Simulation summary

With DFT (PBE), we obtain for RbAu (P63/mmc) a theoretical direct band gap of 2.83 eV.

Calculations on Na2Ca(SO4)2 (C2/c, No. 15) with r²SCAN0 yield a theoretical direct band gap of 9.04 eV, a D_calc of 2.85 g cm⁻³ and an energy above the convex hull of competing phases of 1 meV/atom. As measured, it has a density of 2.77 g/cm³ (glauberite).

With r²SCAN+U+rVV10, we obtain for KLaFeO3Br (P4/nmm) a theoretical direct band gap of 3.18 eV.

Calculations on CaHfN2 (R-3m, No. 166) with HSE06 hybrid DFT yield a theoretical direct band gap of 2.34 eV.

Calculations on CaLu2HfO6 (P-1, No. 2) with HSE06 hybrid DFT yield a theoretical direct band gap of 6.47 eV.

Calculations on LuYCl6 (R-3, No. 148) with r²SCAN+rVV10 yield a theoretical direct band gap of 5.22 eV.

Calculations on trirutile ZnSb2O6 with r2SCAN meta-GGA yield a theoretical direct band gap of 1.66 eV. Experimentally, ZnSb2O6 (P42/mnm) has a band gap of 3.35 eV (powder, UV-vis diffuse reflectance).

Calculations on ZnThSnBr8 (I-4, No. 82) with HSE06 hybrid DFT yield a theoretical direct band gap of 4.05 eV.

With HSE06 hybrid DFT, we obtain for CdAu2O4 (I41/a) a theoretical direct band gap of 2.98 eV.

With HSE06 hybrid DFT, we obtain for SeBr4 (I-43m, No. 217) a theoretical direct band gap of 3.12 eV.

With HSE06 hybrid DFT, we obtain for LiWBr5 (C2/m, No. 12) a theoretical direct band gap of 0.78 eV.

Calculations on YOI (P4/nmm, No. 129) with HSE06+D3 yield a theoretical direct band gap of 4.63 eV, a D_calc of 5.73 g cm⁻³ and an energy above the convex hull of competing phases of -126 meV/atom.

Calculations on Cs3TlF6 (Fm-3m, No. 225) with HSE06 hybrid DFT yield a theoretical direct band gap of 6.07 eV, a D_calc of 4.85 g cm⁻³ and an energy above the convex hull of competing phases of 28 meV/atom.

With HSE06 hybrid DFT, we obtain for TmInF6 (P-6, No. 174) (remark: 4f levels left out) a theoretical direct band gap of 7.38 eV.

Calculations on CuBr (I4/m) with HSE06 hybrid DFT yield a theoretical direct band gap of 1.89 eV. Measurements on CuBr (cubic, F-43m) find a band gap of 2.94 eV (293 K).

With r²SCAN+U+rVV10, we obtain for NbVBr2Cl2 (P-1, No. 2) a theoretical direct band gap of 1.98 eV.

With PBE0, we obtain for NaPF6 (F-43m, No. 216) a theoretical direct band gap of 10.58 eV, a D_calc of 2.54 g cm⁻³ and an energy above the convex hull of competing phases of 42 meV/atom. When NaPF6 (Fm-3m) is measured, the density is 2.369 g/cm³ (298 K).

With HSE06 hybrid DFT, we obtain for alpha-Sr2VO4 (I4/mmm, No. 139) a theoretical direct band gap of 1.32 eV and a D_calc of 5.26 g cm⁻³. Experiment gives Sr2VO4 (I4/mmm) a band gap of 0.2 eV (film, optical conductivity).

Calculations on RuSbAs (P21/c, No. 14) with r2SCAN meta-GGA yield a theoretical direct band gap of 0.69 eV.

Calculations on MgGa2Se4 (I-4, No. 82) with r²SCAN+rVV10 yield a theoretical direct band gap of 2.50 eV. Experimentally, MgGa2Se4 (I-4) has a band gap of 2.96 eV (defect chalcopyrite-like, tetragonal, powder, 300 K, UV-Vis-NIR diffuse reflectance).

Calculations on Sr2CdAs2 (Cmc21, No. 36) with HSE06 hybrid DFT yield a theoretical direct band gap of 1.20 eV.

With r²SCAN+U, we obtain for Nd2NiGaO6 (P-1) (remark: 4f levels left out) a theoretical direct band gap of 0.56 eV.

Calculations on U4O11 (Cmmm, No. 65) with r²SCAN+U yield a theoretical direct band gap of 1.20 eV.

With PBE0, we obtain for KSnF3 (R3c, No. 161) a theoretical direct band gap of 6.04 eV, a D_calc of 3.29 g cm⁻³ and an energy above the convex hull of competing phases of 30 meV/atom.